DFT-PBE run on In3Al3N5P (P3m1) finished: average volume per atom = 14 Å³/atom
DFT-PBE run on tetragonal Fe6PtGe (#123) finished: average volume per atom = 12 Å³/atom
CHGNet 0.3.0+D3(BJ) (machine-learned potential) run on rhombohedral LiInPCl (#160), pressure: 8 GPa finished: average volume per atom = 17 Å³/atom
MACE-MPA-0 (machine-learned potential) run on rhombohedral Nb3Mo3CoAg (#146), under biaxial strain of +0.75% in the (0001) plane finished: average volume per atom = 16 Å³/atom
PBE+D3(BJ) run on trigonal Nb3ReS4Se4 (#156), pressure: 4 GPa finished: average volume per atom = 18 Å³/atom
PET-OMAD-S (machine-learned potential) run on monoclinic Ni3PtSi4 (#6), [001] axis strained uniaxially by -1.2% finished: average volume per atom = 13 Å³/atom
PW91 run on orthorhombic GeSi2O6 (#21) finished: average volume per atom = 15 Å³/atom
vdW-DF-cx run on rhombohedral BaTiO3 (R3m), -2.4% biaxial strain in the (0001) plane finished: average volume per atom = 12 Å³/atom; vs measured: unstrained BaTiO3 (R3m): volume = 12.84 Å³/atom (diffraction)
DFT (LDA) run on rhombohedral Y2Sc3N5 (#166), under biaxial strain of +0.5% in the (0001) plane finished: average volume per atom = 12 Å³/atom
DFT (LDA) run on cubic Rb3CsCl3I (#221), [110] axis strained uniaxially by +1% finished: average volume per atom = 38 Å³/atom
DFT-r2SCAN run on trigonal B2NP (#156), [0001] axis strained uniaxially by +1% finished: average volume per atom = 9 Å³/atom
PET-OMat-S (machine-learned potential) run on cubic Na2YAuCl6 (#225), pressure: 6 GPa finished: average volume per atom = 26 Å³/atom
DFT-PBE run on L21 Ni2MnGa finished: average volume per atom = 12 Å³/atom
Stillinger-Weber (force field) run on zinc-blende GaN (F-43m), at 1.5 GPa finished: average volume per atom = 11 Å³/atom; vs measured: GaN (P63mc) at ambient pressure: volume = 11.52 Å³/atom (diffraction)
DFT-PBE run on tetragonal Ba3Ru2O7 (#139) finished: average volume per atom = 15 Å³/atom
PET-OMat-S (machine-learned potential) run on orthorhombic PdPtGeSi (#31) finished: average volume per atom = 16 Å³/atom
PET-MAD-S 1.6 (machine-learned potential) run on orthorhombic Nb2WMo (#25), pressure: 16 GPa finished: average volume per atom = 15 Å³/atom
SevenNet-0 (machine-learned potential) run on trigonal Tl2As2SnS6 (#147) finished: average volume per atom = 27 Å³/atom; vs measured: volume = 25.17 Å³/atom (diffraction)
revPBE+D3(BJ) run on tetragonal Cd2HgSeTe2 (#119) finished: average volume per atom = 32 Å³/atom
PET-OMat-S (machine-learned potential) run on RbPbI2Br (Pmmm), at 1.5 GPa, started as Pmmm finished: average volume per atom = 42 Å³/atom
PET-OMAD-S (machine-learned potential) run on rhombohedral HfNb3N4 (#166) finished: average volume per atom = 11 Å³/atom
PET-OMat-S (machine-learned potential) run on monoclinic MgBiVO5 (#14), under biaxial strain of +0.8% in the (001) plane finished: average volume per atom = 15 Å³/atom
SevenNet-0 (machine-learned potential) run on YFe5 (P6/mmm) finished: average volume per atom = 14 Å³/atom; vs measured: volume = 13.90 Å³/atom (diffraction)
DFT-PBE run on tetragonal Pb3Sn2Se2Te3 (#107) finished: average volume per atom = 33 Å³/atom
PBE+D3(BJ) run on trigonal Zr2SSeTe2 (#156) finished: average volume per atom = 26 Å³/atom
DFT-PBEsol run on LaRu3Si2 (P6/mmm) finished: average volume per atom = 16 Å³/atom; vs measured: LaRu3Si2 (P63/m): volume = 16.55 Å³/atom (diffraction)
DFT-PBE run on γ-Co2SiO4, under biaxial strain of +1% in the (001) plane finished: average volume per atom = 10 Å³/atom; vs measured: unstrained Co2SiO4 (Pnma): volume = 10.51 Å³/atom (55 K, diffraction)
Stillinger-Weber (force field) run on hexagonal Hg2STe (#186) finished: average volume per atom = 29 Å³/atom
PET-MAD-S 1.6+D3(BJ) (machine-learned potential) run on monoclinic HfSSe (#12) finished: average volume per atom = 24 Å³/atom
PET-OMat-S (machine-learned potential) run on wurtzite MgTe, under biaxial strain of +1% in the (0001) plane finished: average volume per atom = 35 Å³/atom; vs measured: unstrained MgTe (P63mc): volume = 33.00 Å³/atom (diffraction)
DFT-PBE run on hexagonal Zr6MnTe2 (#189) finished: average volume per atom = 21 Å³/atom
SevenNet-l3i5 (machine-learned potential) run on tetragonal In2SbAs (#115) finished: average volume per atom = 33 Å³/atom